{"formula": "YAl3N4", "sg": "Pmmm", "xc": "r2SCAN+rVV10", "volume [Å³ per atom]": 10.0}
{"formula": "Ag2LiCl2Br", "sg": "P3m1, no. 156", "xc": "PET-OMat-S (machine-learned potential)", "volume [Å³ per atom]": 21.7}
{"formula": "rock-salt zirconium nitride", "xc": "DFT-PBE", "volume [Å³ per atom]": 12.3, "experiment": "volume 11.99 Å³/atom (diffraction)"}
{"formula": "ScAlO3", "sg": "C2/m", "xc": "DFT-PBEsol", "volume [Å³ per atom]": 11.2, "experiment": "ScAlO3 (Pnma): volume 9.30 Å³/atom (diffraction)"}
{"formula": "rutile-type ZrO2", "sg": "P42/mnm", "xc": "DFT-PBEsol", "volume [Å³ per atom]": 12.7, "experiment": "ZrO2 (P21/c): volume 11.70 Å³/atom (diffraction)"}
{"formula": "Ga2AlP3", "sg": "P3m1, no. 156", "xc": "PET-MAD-S 1.6 (machine-learned potential)", "volume [Å³ per atom]": 20.3}
{"formula": "HfSi2N4", "sg": "P21/m, no. 11", "xc": "DFT-PBEsol", "volume [Å³ per atom]": 12.3}
{"formula": "SnO2", "sg": "I4/m", "xc": "DFT-PBEsol", "volume [Å³ per atom]": 15.1, "experiment": "SnO2 (P42/mnm): volume 11.91 Å³/atom (diffraction)"}
{"formula": "Al5Cu4Ni", "sg": "C2/m, no. 12", "xc": "DFT-PBE", "volume [Å³ per atom]": 13.9}
{"formula": "VMoCo2Si2", "sg": "P-4m2", "xc": "MACE-MPA-0 (machine-learned potential)", "volume [Å³ per atom]": 14.0}
{"formula": "Au2AlSn", "sg": "P-6m2, no. 187", "xc": "DFT-PBEsol", "volume [Å³ per atom]": 20.3}
{"formula": "HfZr5Au2Ag", "sg": "Fmm2, no. 42", "xc": "DFT-PBEsol", "volume [Å³ per atom]": 20.4}
{"formula": "rock-salt indium monotelluride", "xc": "r2SCAN+SOC", "volume [Å³ per atom]": 30.3, "experiment": "volume 29.22 Å³/atom (diffraction)"}
{"formula": "MnFeGaBi", "sg": "Pmn21, no. 31", "xc": "MACE-MPA-0 (machine-learned potential)", "volume [Å³ per atom]": 17.4}
{"formula": "V3B2", "sg": "P4/mbm, no. 127", "xc": "DFT-r2SCAN", "volume [Å³ per atom]": 9.8, "experiment": "volume 10.02 Å³/atom (diffraction)"}
{"formula": "MgCdZnO3", "sg": "P3m1, no. 156", "xc": "DFT-PBE", "volume [Å³ per atom]": 11.1}
{"formula": "HfSi3O8", "sg": "Immm, no. 71", "xc": "DFT-PBEsol", "volume [Å³ per atom]": 9.1}
{"formula": "Co3Cu2", "sg": "Immm, no. 71", "xc": "DFT-PBE", "volume [Å³ per atom]": 11.3}
{"formula": "3R-molybdenum disulfide", "sg": "R3m, no. 160", "xc": "r2SCAN+D3(BJ)", "volume [Å³ per atom]": 17.8, "experiment": "volume 17.68 Å³/atom (diffraction)"}
{"formula": "K (potassium)", "sg": "Im-3m, no. 229", "xc": "PET-MAD-S 1.6 (machine-learned potential)", "volume [Å³ per atom]": 75.4, "experiment": "volume 72.23 Å³/atom (78 K, diffraction)"}
{"formula": "ordered Ga0.75Al0.25P0.75As0.25", "sg": "Cm, no. 8", "xc": "DFT (LDA)", "volume [Å³ per atom]": 20.6}
{"formula": "CuAu-ordered Ga2AsSb", "sg": "P-4m2", "xc": "revPBE+D3(BJ)", "volume [Å³ per atom]": 25.5}
{"formula": "BaTaO3", "sg": "Pm-3m, no. 221", "xc": "DFT-r2SCAN", "volume [Å³ per atom]": 13.7}
{"formula": "CuAl3", "sg": "P4/mmm, no. 123", "xc": "SevenNet-0 (machine-learned potential)", "volume [Å³ per atom]": 15.0}
{"formula": "ordered Zr0.5Hf0.5N", "sg": "P4/mmm, no. 123", "xc": "DFT-PBEsol", "volume [Å³ per atom]": 11.6}
{"formula": "ordered ZrSi0.5Ge0.5", "sg": "P21/m, no. 11", "xc": "SevenNet-l3i5 (machine-learned potential)", "volume [Å³ per atom]": 18.4}
{"formula": "cadmoselite (cadmium selenide)", "xc": "PET-OMat-S (machine-learned potential)", "volume [Å³ per atom]": 29.9, "experiment": "volume 28.05 Å³/atom (diffraction)"}
{"formula": "GeSiN2S", "sg": "Cm, no. 8", "xc": "DFT-PBE", "volume [Å³ per atom]": 15.1}
{"formula": "L12 Cu3Pd", "xc": "DFT-PBEsol", "volume [Å³ per atom]": 12.3, "experiment": "volume 12.56 Å³/atom (diffraction)"}
{"formula": "Nb4CN4", "sg": "I4/m", "xc": "PET-OMat-S (machine-learned potential)", "volume [Å³ per atom]": 11.8}
{"formula": "ilmenite-type sodium niobate", "xc": "DFT-PBE", "volume [Å³ per atom]": 13.3, "experiment": "volume 12.83 Å³/atom (diffraction)"}
{"formula": "L10 AgAu", "sg": "P4/mmm, no. 123", "xc": "RPBE", "volume [Å³ per atom]": 18.7}